First-principles data

- MgTe9 in C2: HSE06 hybrid DFT calculated band gap E_g 1.03 eV
- beryllium silicate (Be2SiO4) in I-4: HSE06 hybrid DFT calculated band gap E_g 8.09 eV [measured: Be2SiO4 (R-3): band gap = 8.5 eV (single crystal, 300 K, estimate from VUV reflection and luminescence excitation spectra)]
- RhTa13O34 in P-1: HSE06 hybrid DFT calculated band gap E_g 3.44 eV
- Ca4HfN4 in P-1: r2SCAN meta-GGA calculated band gap E_g 1.63 eV
- Zn6Mn5Ge3N14 in R3: r2SCAN meta-GGA calculated band gap E_g 0.00 eV
- LiMg2Be8AlN8 in C2/m: HSE06 hybrid DFT calculated band gap E_g 5.42 eV
- MgCuGe in P4/nmm: GGA-PBEsol calculated band gap E_g 0.00 eV
- Be5O2N2 in P63/mmc: DD-RSH-CAM calculated band gap E_g 7.62 eV
- Cu2GaAlO4 in P-3m1: an optimally tuned hybrid with spin-orbit coupling calculated band gap E_g 3.41 eV [measured: CuAl0.5Ga0.5O2 (alloy, R-3m): band gap = 2.84 eV (optical absorption)]
- HgBe4Te5 in P21: HSEsol calculated band gap E_g 2.24 eV
- BiCd2SbI4 in P2/m: HSE06 hybrid DFT calculated band gap E_g 1.07 eV
- ScTa2B6 in P6/mmm: r2SCAN meta-GGA calculated band gap E_g 0.00 eV